First-principles data

| crystal | theory | remark | highest optical phonon frequency at Γ [cm^-1] | measured |
|---|---|---|---|---|
| B31 nickel monosilicide | MACE-MPA-0 (machine-learned potential) | without LO-TO splitting | 362 | NiSi (Pnma): highest zone-centre phonon = 398 cm⁻¹ (film, Raman scattering at room temperature) |